Sn<sub>2</sub>BAs in Cmcm, No. 63 by DFT-PBEsol (remark: without LO-TO splitting) => highest phonon wavenumber at q = 0 (without LO–TO splitting) 1160 cm^-1
In<sub>3</sub>BN<sub>4</sub> in Imm2, No. 44 by PET-OMat-S (machine-learned potential) (remark: without LO-TO splitting) => highest phonon wavenumber at q = 0 (without LO–TO splitting) 1426 cm^-1
LiMgSc<sub>8</sub>Cu<sub>2</sub>Zn<sub>4</sub> in P2/m, No. 10 by PET-OMat-S (machine-learned potential) (remark: without LO-TO splitting) => highest phonon wavenumber at q = 0 (without LO–TO splitting) 353 cm^-1
NiPtRu6 in P4/nmm by SevenNet-0 (machine-learned potential) (remark: without LO-TO splitting) => highest phonon wavenumber at q = 0 (without LO–TO splitting) 229 cm^-1
rock-salt InN in Fm-3m, -0.8% biaxial strain in the (001) plane by GFN1-xTB (tight binding) (remark: without LO-TO splitting) => highest phonon wavenumber at q = 0 (without LO–TO splitting) 272 cm^-1; vs experiment: InN (F-43m): highest zone-centre phonon = 457 cm⁻¹ (film, Raman scattering)
Na4SO5 in I4 by MACE-MPA-0 (machine-learned potential) (remark: without LO-TO splitting) => highest phonon wavenumber at q = 0 (without LO–TO splitting) 844 cm^-1
TaTiW2 in Fm-3m by vdW-DF2 (remark: without LO-TO splitting) => highest phonon wavenumber at q = 0 (without LO–TO splitting) 240 cm^-1
Cr4Al in I4/m by hybrid DFT (HSE06) (remark: without LO-TO splitting) => highest phonon wavenumber at q = 0 (without LO–TO splitting) 413 cm^-1